Simulation summary

crystal  space group  case  functional  remark  result  observed
PdAuPt4Co2  No. 99  -  r2SCAN meta-GGA  -  density of states within about 0.2 eV of the Fermi level 0.926 states/eV per atom; spin polarisation near the Fermi level -44.43 %; largest spin moment on one atom 2.211 μB  -
NbPtSi  Imma  -  MACE-MPA-0 (machine-learned potential)  -  bulk modulus 213 GPa  -
Ag6Si  No. 166  -  HSEsol  -  volume 16.5 Å³/atom  -
Mg4Hg2SeTe5  Cm  -  HSE06 hybrid DFT  -  calculated band gap 1.52 eV  -
ordered PtS1.6Se0.4  No. 164  at a pressure of 2 GPa  HSE06+D3  -  volume 17.7 Å³/atom  -
8H-SiC  No. 186  -2.4% (11-20) biaxial strain  WC  -  hole mass (harmonic mean over directions) 0.584 m_e  SiC (6H, P63mc): hole mass = 1 m_e (p-type, Hall measurements)
CoAu5In2Bi2  P3m1  -  WC  doubtful  density of states within about 0.2 eV of the Fermi level 0.450 states/eV per atom  -
Pd2CuSn3  No. 167  -  DFT (PBEsol)  -  lowest optical phonon at the zone centre (negative if imaginary) 53.42 cm⁻¹  -
SnPt4Sc5  No. 123  uniaxially strained by +2.4% along [100]  MACE-MPA-0 (machine-learned potential)  -  energy relative to the unstrained cell 1.969 meV/atom; uniaxial stress, positive in tension 1.417 GPa  -
ordered Zr0.2Ti0.8Se2  No. 164  -  rVV10  -  elastic constant C33 47.30 GPa; elastic constant C44 13.09 GPa; Poisson's ratio (Hill average) 0.247  -
Mg5Na  No. 191  -  SevenNet-l3i5 (machine-learned potential)  -  energy of formation 0.09 eV/atom  -
K2O  R-3m  -  MACE-MPA-0+D3(BJ) (machine-learned potential)  -  bulk modulus 23 GPa  -
AlZn7  No. 225  -  DFT-LDA  -  density of states within about 0.2 eV of the Fermi level 0.279 states/eV per atom  -
Pd9CoFe2  No. 123  shear strain of +2.25% between the [001] and [100] directions  optPBE-vdW  -  density of states within about 0.4 eV of the Fermi level 1.138 states/eV per atom; spin polarisation near the Fermi level -53.31 %; largest spin moment on one atom 3.194 μB  -
2H delafossite CuYO2  -  -2.4% (10-10) biaxial strain  r2SCAN meta-GGA  -  lattice constant c 11.10 Å; density 5.132 g/cm³; mean distance to the nearest neighbour 1.904 Å; shortest distance from Cu to its first shell of neighbours 1.789 Å; longest distance from Cu to its first shell of neighbours 1.789 Å; strain normal to the (10-10) plane 2.080 %  unstrained CuYO2 (P63/mmc): a = 3.522, c = 11.42 Å (powder)
Y3Zn4Al2  C2/m  -  r2SCAN meta-GGA  -  lattice constant a 10.53 Å; lattice constant b 4.436 Å; lattice constant c 8.478 Å; density 5.265 g/cm³; mean distance to the nearest neighbour 2.721 Å; β of the conventional cell 112.0 °  -
CdAuTlS2  No. 13  -  r2SCAN meta-GGA  -  mean electron mass 0.41 m_e  -
Ge7Si2C3  No. 8  -  r2SCAN meta-GGA  -  lattice constant a 11.93 Å; lattice constant b 3.583 Å; lattice constant c 10.24 Å; density 5.041 g/cm³; mean distance to the nearest neighbour 2.099 Å; β of the conventional cell 115.2 °  -
Pd6CoTa  No. 187  -  HSE06 hybrid DFT  -  calculated band gap 0.00 eV  -
CoCu3Al3  R3m  -  r2SCAN meta-GGA  -  energy of formation -0.12 eV/atom  -
WCuPb2O6  No. 12  -  WC  doubtful: it includes the strain energy of another functional's geometry  energy of formation -1.49 eV/atom  -
ordered Hf0.5Zr0.5Cr3N4  No. 69  -  OFR2  not the ground state  net moment 1.06 μB/atom  -
ordered Mo0.75W0.25O3  No. 8  (001) biaxial strain, ε∥ = +3%, ε⊥ = 0  DFT-LDA  doubtful  hole mass (harmonic mean over directions) 1.852 m_e  -
Pd3Cu3Sn2  Pmmm  -  TM  doubtful: it includes the strain energy of another functional's geometry  energy of formation -0.35 eV/atom  -